Computed values

[r²SCAN+D3(BJ)] PtS2Se2Sn [P3m1, no. 156], Al-on-Sn substitution, site fraction 1/4: substitution energy = -0.91 eV
[r²SCAN+D3(BJ)-ATM] 1T-TiTe2 [P-3m1], sheet, 2 layers: density of states within about 0.2 eV of the Fermi level = 0.367 states/eV per atom
[LDA] MgSSnTe(11-20) surface [R3m, no. 160], 10.1 Å thick film: surface energy = 0.54 J/m²
[WC] Ga2AlP3 [P3m1], (11-20) surface, 5.8 Å film (remark: doubtful: it includes the strain energy of another functional's geometry): surface energy = 1.00 J/m²
[PBE] AlAsInSb(11-20) surface [P3m1, no. 156], 6.4 Å thick film (remark: doubtful: it includes the strain energy of another functional's geometry): surface energy = 0.35 J/m²
[PET-OMAD-S+D3(BJ) (machine-learned potential)] Sc2SeTe2 [R3m, no. 160], freestanding sheet, 1-layer: cleavage energy = 0.65 J/m²
[r2SCAN] NbO8Ti2W [Cm, no. 8], neutral F at an interstitial site, 36 atoms per supercell: density of states within about 0.4 eV of the Fermi level = 0.108 states/eV per atom
[RPBE] BiIn, slab cut parallel to the (100) plane, slab thickness of about 10 Å: density of states within about 0.2 eV of the Fermi level = 0.388 states/eV per atom
[PBE] Al7Cu [R-3m, no. 166], neutral Al-site vacancy (site 3 of 4), 32 atoms per supercell: mean outward shift of the defect site's first shell of neighbours = -0.034 Å, largest shift of a host atom = 0.074 Å
[r2SCAN] cubic CoSe2(0 0 1) surface [Pa-3, no. 205], 11.7 Å thick film (remark: doubtful: it includes the strain energy of another functional's geometry): surface energy = 0.43 J/m²
[PBEsol] GaBi, (110) film, about 13 Å thick, with P for the outermost Bi (remark: doubtful): density of states within about 0.2 eV of the Fermi level = 0.143 states/eV per atom
[PBE] TaTiRu2, (110) film, about 9 Å thick: lattice constant a = 4.400 Å, lattice constant b = 6.303 Å, mean distance to the nearest neighbour = 2.632 Å, height between the outermost atoms = 6.761 Å
[PBE] FeGaMnPt [F-43m, no. 216]: bulk modulus = 188 GPa
[LDA] S2Se2SnTi [Pm, no. 6]: density of states within about 0.2 eV of the Fermi level = 0.281 states/eV per atom
[r2SCAN] Mg2N4SiSn [Pm, no. 6]: energy of mixing from MgSiN2 and MgSnN2 in the P3m1 structure = -5.318 meV/atom
[RPBE] TiSiO4 [P2], neutral Ti vacancy (site 2 of 2), 36-atom cell: net spin moment of the cell = 4 μB, largest spin moment on one atom = 0.973 μB
[optB88-vdW] S4SnZr [P2/m, no. 10]: formation energy = -1.17 eV per atom
[PBE] L11 PtCu [R-3m], (11-20) surface, 8.2 Å film: work function = 4.91 eV
[PW91] C2NbTa(11-20) surface [P-6m2, no. 187], 4.7 Å thick film: density of states within about 0.2 eV of the Fermi level = 0.809 states/eV per atom
[WC] Ga3Al2P4As [Cm], (010) surface, 7.8 Å film (remark: doubtful: it includes the strain energy of another functional's geometry): surface energy = 0.86 J/m²
[r²SCAN+D3(BJ)] La4N2S3 [Pnnm], (100) surface, 10.2 Å film: calculated band gap = 1.27 eV
[PBE] BaO3Zr [I4/mcm, no. 140], neutral Zr-site vacancy, supercell size: 30 atoms, reference: pure elements: formation energy = 16.10 eV
[LDA] Sb2Te3 [Pnma, no. 62], freestanding sheet, thickness of 2 layers: calculated band gap = 0.48 eV [measured: bulk Sb2Te3 (layered quintuple-layer structure, R-3m): band gap = 0.2 eV (scanning tunneling spectroscopy)]
[HSE03] gamma-CuI(1 1 0) surface [F-43m, no. 216], 18.9 Å thick film: calculated band gap = 2.62 eV [measured: bulk CuI (γ, F-43m): band gap = 3.1 eV (direct)]